SevenNet-0 (machine-learned potential) predicts that NaMn3Fe2O8 (space group R3m, no. 160) (under 3 GPa) has a volume of 11.3 Å³ per atom.
Measurements on Se (P3121) find a volume of 26.10 Å³/atom (diffraction). PET-MAD-S 1.6+D3(BJ) (machine-learned potential) gives Se (space group P3121, no. 152) (remark: doubtful: it relaxed to a cell whose proportions differ from the given one's by over 8%) a volume of 27.6 Å³ per atom.
revPBE+D3 predicts that In3PSb2 (space group Imm2, no. 44) (ε_[100] = -0.75%, uniaxial) has a volume of 32.3 Å³ per atom.
DFT (PBEsol) gives IrPdNi2Si4 (space group Pm, no. 6) (biaxial ε∥ = -2%, (010) plane) a volume of 13.0 Å³ per atom.
PBE+U gives Li16EuAl12 (space group I-43m, no. 217) a volume of 18.2 Å³ per atom.
vdW-DF-C09 gives zinc-blende GaBi (space group F-43m) a volume of 32.6 Å³ per atom.
DFT (PBEsol) predicts that Hf2Zr2TiO10 (space group R-3m, no. 166) has a volume of 10.4 Å³ per atom.
Experiment gives unstrained Ga (Cmce) a volume of 19.59 Å³/atom (diffraction). BLYP gives Ga (space group Cmce) (-1.5% biaxial strain in the (001) plane) a volume of 22.1 Å³ per atom.
PBE+D3(BJ) gives monoclinic InSe a volume of 25.7 Å³ per atom.
PET-OMAD-S (machine-learned potential) predicts that TiPdSi2 (space group P21/m, no. 11) (biaxial ε∥ = +1.2%, (100) plane) has a volume of 14.7 Å³ per atom.
DFT (PBEsol) gives SrGa2As2 (space group P21/c, no. 14) (biaxial ε∥ = -1%, (001) plane) a volume of 23.3 Å³ per atom.
PET-OMat-S (machine-learned potential) gives InAlSe3 (space group P63/mmc, no. 194) (under 6 GPa) a volume of 23.0 Å³ per atom.
DFT (PBEsol) predicts that CoNiSi4 (space group R-3m, no. 166) has a volume of 12.6 Å³ per atom.
DFT (PBE) predicts that Co4Ni3Cu (space group Pmmm, no. 47) (under 2 GPa) has a volume of 10.9 Å³ per atom.
r2SCAN meta-GGA gives ScPbSe2I (space group I-4m2, no. 119) a volume of 34.8 Å³ per atom.
r2SCAN meta-GGA gives NbW2CN2 (space group C2, no. 5) a volume of 10.5 Å³ per atom.
When AlCu (C2/m) is measured, the volume is 14.03 Å³/atom (diffraction). PBE+rVV10L gives AlCu (space group R-3m, no. 166) a volume of 13.7 Å³ per atom.
DFT (PBEsol) gives PdNiSi2 (space group Pmc21, no. 26) (ε_[001] = +1%, uniaxial) a volume of 13.2 Å³ per atom.
DFT-LDA gives Ge3Si3N8 (space group Imm2, no. 44) a volume of 8.9 Å³ per atom.
PW91 predicts that Cs2TeI6 (space group Fm-3m, no. 225) has a volume of 47.5 Å³ per atom.
PET-OMat-S (machine-learned potential) gives KFeSe2 (space group C2/c, no. 15) (biaxial ε∥ = -1.5%, (001) plane) (remark: not the ground state) a volume of 27.3 Å³ per atom.
PET-OMAD-S (machine-learned potential) gives Ca3GeS (space group Pm-3m, no. 221) a volume of 28.0 Å³ per atom.
PBE+U predicts that Gd2FeB4 (space group Ibam) has a volume of 15.5 Å³ per atom.
DFT (PBEsol) predicts that CoIrAl2 (space group Fm-3m, no. 225) has a volume of 12.4 Å³ per atom.
In the lab, unstrained Ni2B (I4/mcm) shows a volume of 8.82 Å³/atom (diffraction). PET-OMAD-S (machine-learned potential) gives Ni2B (space group I4/mcm) (-1% biaxial strain in the (100) plane) a volume of 8.4 Å³ per atom.
optB88-vdW gives ScNbPS2 (space group R3m, no. 160) (biaxial ε∥ = -1.5%, (0001) plane) a volume of 19.3 Å³ per atom.
rev-vdW-DF2 predicts that Cr2PtSe2Te4 (space group P3m1, no. 156) (biaxial ε∥ = +3%, (0001) plane) has a volume of 24.4 Å³ per atom.
DFT-LDA predicts that Cd4Te3Se (space group P-43m, no. 215) (biaxial ε∥ = +1.5%, (111) plane) has a volume of 32.1 Å³ per atom.
DFT-LDA gives TaNbAl6 (space group C2/m, no. 12) a volume of 15.3 Å³ per atom.
r2SCAN meta-GGA predicts that Ag2PtF6 (space group P-3m1, no. 164) has a volume of 12.8 Å³ per atom.
In the lab, YHg (Pm-3m) shows a volume of 24.92 Å³/atom (diffraction). DFT (PBEsol) gives YHg (space group Pm-3m, no. 221) a volume of 24.6 Å³ per atom.
rev-vdW-DF2 gives WV3SeTe7 (space group Pm) a volume of 23.9 Å³ per atom.